{"formula": "Ga2ZnSeSTe2", "sg": "P1, #1", "xc": "r²SCAN", "mean atomic volume [Å3/atom]": 26.7}
{"formula": "ordered LiAlSe0.5S1.5", "sg": "C2, #5", "xc": "MACE-MPA-0 (machine-learned potential)", "mean atomic volume [Å3/atom]": 21.0}
{"formula": "Ag2Cu2TiTe4 (silver copper titanium telluride)", "sg": "I-42m, #121", "case": "+0.75% biaxial strain parallel to (001)", "xc": "r²SCAN", "mean atomic volume [Å3/atom]": 26.8}
{"formula": "Ba2CuZn", "sg": "R3m", "xc": "LDA", "mean atomic volume [Å3/atom]": 32.7}
{"formula": "FeSr2O2F2", "sg": "I4/mmm, #139", "case": "-2.4% uniaxial deformation along [110]", "xc": "PET-OMat-S (machine-learned potential)", "mean atomic volume [Å3/atom]": 15.1}
{"formula": "InYSb2S8", "sg": "C2/m, #12", "xc": "rVV10", "mean atomic volume [Å3/atom]": 24.0}
{"formula": "ZnSiO3", "sg": "R32, #155", "experiment": "ZnSiO3 (C2/c): volume 11.05 Å³/atom (diffraction)", "xc": "PBEsol", "mean atomic volume [Å3/atom]": 8.9}
{"formula": "SrAuSi3 (strontium gold silicide)", "sg": "Fmm2, #42", "xc": "vdW-DF", "mean atomic volume [Å3/atom]": 21.0}
{"formula": "Cs2HgSiSe4", "sg": "I-42m", "xc": "PET-OMat-S (machine-learned potential)", "mean atomic volume [Å3/atom]": 34.2}
{"formula": "La10CuAu intermetallic", "sg": "I4/mmm, #139", "xc": "AM05", "mean atomic volume [Å3/atom]": 31.1}
{"formula": "In2CdGeO6", "sg": "R-3, #148", "xc": "PBEsol", "mean atomic volume [Å3/atom]": 12.2}
{"formula": "wurtzite MgSe", "case": "+2.4% biaxial strain parallel to (10-10)", "xc": "r²SCAN", "mean atomic volume [Å3/atom]": 26.8}